α-AgVO3: theory against experiment

Volume: calculated: r2SCAN+U 14.45 Å³/atom; r2SCAN+rVV10 13.57 Å³/atom; MACE-MPA-0 (machine-learned potential) 16.17 Å³/atom; DFT (PBEsol) 14.31 Å³/atom; r2SCAN meta-GGA 14.43 Å³/atom | experiment: 14.08 Å³/atom (diffraction)
Highest zone-center phonon (calculated without LO-TO splitting): calculated: r2SCAN meta-GGA 911 cm⁻¹ | experiment: 930 cm⁻¹ (powder, ATR-FTIR)